Computed values

Al2CdS4 in I4_1/amd, substitutional In impurity at the Cd site (In_Cd), 1 out of 4 | LDA | lattice constant a 7.244 Å | lattice constant c 10.06 Å | mean distance from the doped site to its 4 nearest neighbours 2.475 Å | change in volume per atom 0.733 %
YSc2Al3N6 in C2, neutral H interstitial, 36-atom cell | PBEsol | largest shift of a host atom 0.282 Å
Ti4VCrC4 in P-1, S substituting for C (next to 2 Cr, 3 Ti and 1 V), 1 in 12 | WC (remark: doubtful: it includes the strain energy of another functional's geometry) | substitution energy 0.4 eV
WSe2, substitutional Mo impurity at the W site (Mo_W) in a sheet, 1 out of 12 | PBEsol | electron affinity 3.6 eV
In5NP3As in Imm2 | r²SCAN (remark: doubtful: the gap is so narrow that the bands may be inverted) | hole mass (harmonic mean over directions) 0.064 m_e
cubic AlN in F-43m, substitutional Cd impurity at the Al site (Cd_Al), 1 out of 27 | HSE03 | theoretical widest gap near the Fermi level 3.396 eV | theoretical gap between filled and empty levels 0.000 eV | net spin moment of the cell 1 μB | largest spin moment on one atom 0.140 μB [lab value: undoped AlN (zincblende, F-43m): band gap = 5.34 eV]
InGaPSb in P3m1 | r²SCAN | theoretical smallest direct gap 0.337 eV
wurtzite HgTe, (10-10) surface plane, film thickness 12.0 Å | CHGNet 0.3.0 (machine-learned potential) | surface energy 0.0 J/m2
Ga3PAs2 in Imm2, (010) surface plane, film thickness 11.8 Å | LDA | surface energy 0.8 J/m2
R-Nb2O5 in C2/m, (100) surface, 19.4 Å film | HSE06@PBE | theoretical band gap 3.4 eV [lab value: bulk Nb2O5 (phase not stated): band gap = 3.4 eV (approximate)]
ordered Al0.75Ga0.25P0.75As0.25 in Cm | PBEsol | mean distance from Ga to its 4 nearest neighbours 2.376 Å | mean distance from Al to its 4 nearest neighbours 2.392 Å
ordered Ge0.75Sn0.25 in P3m1, substitutional Al impurity at the Ge site (Al_Ge) (next to 1 Ge and 3 Sn), 1 out of 27 | PBE | lattice constant a 4.210 Å | lattice constant c 7.007 Å | mean distance from the doped site to its 4 nearest neighbours 2.597 Å | change in volume per atom 0.060 %
Hf2TiN3 in Immm, (001) surface, 14.0 Å film | rev-vdW-DF2 | density of states within about 0.2 eV of the Fermi level 0.501 states/eV per atom
ordered Mg0.25Zn0.75O in Amm2, (010) surface plane, film thickness 11.9 Å | PBE+D3(BJ) (remark: doubtful: it includes the strain energy of another functional's geometry) | surface energy 2.8 J/m2
alpha-GeSe, 2D sheet, 2L | LAK | theoretical smallest direct gap 1.353 eV [lab value: GeSe (Pnma): smallest direct gap = 1.52 eV (nanostructure, 4 layers, diffuse reflectance)]
hcp Cu, (0001) surface plane, film thickness 6.3 Å | PBE | surface energy 1.3 J/m2 [lab value: Cu (Fm-3m): mean surface energy = 1.7 J/m² (approximate, solid-vapour)]
MoTe2, 2D sheet | PBE | work function 4.5 eV
Ti4Bi2O11 in C2/m, substitutional Si impurity at the Bi site (Si_Bi), 1 out of 4 | PBE | net spin moment of the cell 1 μB | largest spin moment on one atom 0.104 μB
AlNb6Sb in Pm-3 | PBE (remark: doubtful) | density of states within about 0.4 eV of the Fermi level 1.057 states/eV per atom
ordered Si2.5Ge0.5N4 in Pm | PBEsol | density 3.581 g/cm³ | mean distance to the nearest neighbour 1.742 Å | lattice constant a 7.677 Å | lattice constant b 2.938 Å | lattice constant c 7.701 Å | β of the conventional cell 119.8 °
ordered Sn0.125Ge0.875Se0.625Te0.125S0.25 in Pm | LDA | electron effective mass 0.23 m_e
GeSi2N4 in P2_1/m | PET-MAD-S 1.6 (machine-learned potential) | formation energy -0.9 eV/atom
ordered Al0.5In0.5GaO3 in R3 | LDA | electron effective mass 0.26 m_e
Sb2OS2 in C2/m, 2D sheet, number of layers: 1 | r2SCAN+D3(BJ) | ionization potential 5.6 eV